Crystal; Space group; Case; Functional; Remark; Refraction index; Birefringence Δn; expt.
chalcopyrite ZnGeP2; No. 122; on the r2SCAN structure; HSE06; on the structure from r²SCAN, of the electrons alone, at long wavelengths; 3.11; 0.0361; refractive index 3.09 (chalcopyrite), size of the birefringence 0.04 (at 10600 nm)
diopside (CaMgSi2O6); C2/c; -; LDA; of the electrons alone, at long wavelengths; 1.75; 0.0413; refractive index 1.695 (powder, white light), size of the birefringence 0.03 (diopside, at 589 nm)
scheelite-type BaMoO4; I41/a; -; revPBE+D3; of the electrons alone, at long wavelengths; 1.87; 0.00798; -
inverse perovskite LiBaF3; -; -; PBE0; of the electrons alone, at long wavelengths; 1.56; 0.000; refractive index 1.5 (at 589 nm)